DFT results

Te$_{8}$Se (C2) by HSE06 → calculated VBM–CBM gap 0.70 eV
Mn5O8(OH)2 (Cm) by r²SCAN+U → compression modulus 165 GPa
Au$_{2}$CdO$_{2}$ (I4$_{1}$/amd) by r²SCAN+rVV10 → density ρ 11.18 g cm⁻³, formation energy ΔE$_{cp}$ relative to the most competing phases 309 meV/atom, atomisation energy per atom 3.27 eV atom⁻¹
Be$_{2}$Cs$_{2}$O$_{3}$ (P6/mmm) by r2SCAN → net magnetization 0.00 μB per atom
Na$_{2}$B$_{2}$S$_{5}$ (C2/c) by PBE → compression modulus 10 GPa
brownmillerite AlMnCa$_{2}$O$_{5}$ by r²SCAN+U → V/N 12.0 Å^3/atom; vs measured: volume = 11.87 Å³/atom (diffraction)
VAgSe$_{2}$ (Cm) by r²SCAN+rVV10 → V/N 20.9 Å^3/atom
IrLa$_{4}$SbSe$_{2}$ (I4/mmm) by PBE → density ρ 7.04 g cm⁻³, formation energy ΔE$_{cp}$ relative to the most competing phases 71 meV/atom, atomisation energy per atom 5.44 eV atom⁻¹, density of states at the Fermi energy 1.03 per eV per atom
EuLi$_{2}$SiO$_{4}$ (I-42m) by PBE → density ρ 4.70 g cm⁻³, atomisation energy per atom 5.40 eV atom⁻¹
BiOsTcO6 (P312) by r2SCAN → net magnetization 0.00 μB per atom
Mg3CdS4 (R-3m) by HSE06 → net magnetization 0.00 μB per atom
scheelite-type barium tungstate by HSE06 → formation energy from the elements -2.69 eV atom⁻¹; vs measured: formation enthalpy = -1703 kJ/mol (298 K)
AuLi$_{3}$Na$_{2}$Sb$_{2}$ (P6$_{3}$/mmc), spin polarization neglected by r2SCAN → V/N 23.0 Å^3/atom
Sn$_{3}$Ce (Pm-3m) by r2SCAN → V/N 26.3 Å^3/atom; vs measured: volume = 26.14 Å³/atom (diffraction)
CaHgI3 (P-31m) by r²SCAN+rVV10 → V/N 39.9 Å^3/atom
Lu$_{5}$NaC$_{2}$O$_{4}$ (C2/m) by r2SCAN → formation energy from the elements -2.34 eV atom⁻¹
Os$_{3}$Sb$_{2}$As$_{4}$ (P2$_{1}$/c) by HSE06 → calculated VBM–CBM gap 1.07 eV
TiMnK$_{2}$Se$_{4}$ (I-42m) by r2SCAN → maximum on-site magnetic moment 4.27 Bohr magnetons, spontaneous magnetization 0.00 T, energy of the lowest non-ferromagnetic order relative to the ferromagnetic state -6.1 meV per magnetic atom
K$_{2}$PbO$_{3}$ (potassium plumbate) (C2/m) by HSE06 → calculated minimum direct energy gap 2.60 eV
MnVO4 (Imma) by r²SCAN+U → maximum on-site magnetic moment 3.30 Bohr magnetons, spontaneous magnetization 0.00 T, energy of the lowest non-ferromagnetic order relative to the ferromagnetic state -4.3 meV per magnetic atom
MnMgGe (F-43m) by r2SCAN → V/N 19.8 Å^3/atom; vs measured: MnMgGe (P4/nmm): volume = 17.14 Å³/atom (diffraction)
NaMgAlP2 (P3m1) by HSE06 → V/N 20.7 Å^3/atom
SrHf(BO3)2 (P-31c) by DD-r²SCANH with spin-orbit coupling → calculated VBM–CBM gap 8.75 eV
Ra2P2PoS5 (P-1) by HSE06 → calculated VBM–CBM gap 2.16 eV
Li$_{3}$Si (Cm) by PBE → net magnetization 0.00 μB per atom
Mn$_{6}$MgGe$_{6}$ (P6/mmm) by r2SCAN (remark: the magnetic order is undecided) → net magnetization 0.00 μB per atom; vs measured: saturation moment per atom = 0.9385 μB (polycrystal, in a saturating field, 5 K, magnetisation at 9 T)
Li$_{2}$BeSiO$_{4}$ (lithium beryllium silicate) (I-4) by HSE06 → calculated minimum direct energy gap 8.47 eV
MnCoF$_{6}$ (R-3) by r²SCAN+U → V/N 11.9 Å^3/atom
CuLi$_{5}$S$_{3}$ (Cccm) by r2SCAN → formation energy from the elements -1.28 eV atom⁻¹
FeCs$_{3}$S$_{3}$ (P-62m) by r2SCAN → formation energy from the elements -1.10 eV atom⁻¹
NaZnNiF6 (P1) by r²SCAN+U → maximum on-site magnetic moment 1.02 Bohr magnetons, spontaneous magnetization 0.11 T, energy of the lowest non-ferromagnetic order relative to the ferromagnetic state 8.9 meV per magnetic atom
CsC2N3 (C2) by r²SCAN+rVV10 → net magnetization 0.00 μB per atom